DFT results

1. MnPbSc (P63/mmc): HSE06 (remark: doubtful) maximum phonon frequency at Γ (simulation cell) 195.0 1/cm, mixing energy relative to Sc2Pb and Mn2Pb in the P63/mmc structure -120.3 meV per atom
2. AsGa3InSb3 (P3m1): LDA average DOS within approximately ±0.2 eV of the Fermi level 0.060 states/eV per atom
3. AlB7P8 (P3m1): PBEsol average volume per atom 12.6 Å³/atom
4. Ga3AsBi2 (Cmc21): r2SCAN (remark: metallic, and in good metals electrons carry most of the heat; the lattice part leaves out scattering by electrons, so may be too high) lowest Γ-point phonon frequency excluding acoustic modes (imaginary reported as negative) 30.22 1/cm, average lattice thermal conductivity at room temperature 8.833 W m⁻¹ K⁻¹, directionally averaged lattice thermal conductivity at room temperature without isotope scattering 8.878 W m⁻¹ K⁻¹
5. MgZn2SSe2 (I-4m2), +3% biaxial strain in the (100) plane: HSE06 calculated energy band gap 2.66 eV
6. GeSi2 (P-3m1), at a pressure of 1 GPa: GFN1-xTB (tight binding) calculated E_g (direct) 0.813 eV
7. Ru2SiZr (Fm-3m): PBEsol average volume per atom 14.5 Å³/atom
8. F2FrK (R-3m), ε_biax = -2.4% in the (0001) plane: r2SCAN perpendicular strain ε_⊥ along the (0001) normal 2.432 %
9. CuTiW (I4mm), with the lattice vectors of TiWAl: r2SCAN resistivity–mean free path product in the basal plane 9.577 10⁻¹⁶ Ω m², (ρλ)_c 13.26 10⁻¹⁶ Ω m²
10. Cu2O (Cmcm): LDA (remark: doubtful: it includes the strain energy of another functional's geometry) energy difference ΔE with respect to the Pn-3m phase 92.80 meV per atom
11. AlCuGaTi (Pmmm): PBEsol ρ(300 K) 11.7 μΩ cm
12. Br3Cl3Hg4I2 (Fmm2): rVV10 (remark: doubtful: the cell and its end members may not have kept one structure) mixing energy relative to Hg2Br3I and Hg2Cl3I in the Pmm2 structure 3.802 meV per atom
13. KSbSe2 (R-3m): PBEsol average volume per atom 28.5 Å³/atom; vs experimental value: KSbSe2 (P-1): volume 30.48 Å³/atom (diffraction)
14. Al2AsIn2N3 (Pm): LDA average DOS within approximately ±0.4 eV of the Fermi level 0.145 states/eV per atom
15. WRu2Pd (P4/mmm): MS2 calculated energy band gap 0.00 eV
16. GePdZr (P63mc): r2SCAN (remark: doubtful) basal-plane ρ_e-ph at room temperature 51.04 μΩ cm, phonon contribution to the c-axis resistivity at room temperature 126.8 μΩ cm, electron-phonon coupling parameter 0.368, conduction-electron mean free path at room temperature 19.14 nm
17. Al2Co2Ti (I4/mmm), at a pressure of 6 GPa: PBEsol average DOS within approximately ±0.2 eV of the Fermi level 0.845 states/eV per atom, electron spin polarization in an energy window around E_F -19.83 %, maximum site-projected spin moment 1.282 μ_B
18. BeCd2Te5Zn2 (Imm2): HSE06 calculated E_g (direct) 2.085 eV
19. Cl3KRb2 (P-3m1): PBEsol (remark: without LO-TO splitting) highest Γ-point phonon frequency 168 1/cm
20. phi-AgIn2 (I4/mcm): SevenNet-l3i5 (machine-learned potential) average volume per atom 23.5 Å³/atom; vs experimental value: volume 22.17 Å³/atom (diffraction)
21. HfTaW4 (Cmmm): PBEsol average volume per atom 16.6 Å³/atom
22. FeGa2Te4 (P-42m): PBEsol+SOC (remark: not the ground state) net magnetization 0.56 Bohr magnetons per atom
23. WRuNi2 (P4/mmm): HISS average DOS within approximately ±0.2 eV of the Fermi level 0.548 states/eV per atom, average v_F 3.659 10⁵ m/s
24. zinc-blende mercury telluride, ε_biax = +1% in the (110) plane: PBEsol strain energy E_s 1.347 meV per atom, average of the two in-plane principal stresses (tension taken as positive) 0.647 GPa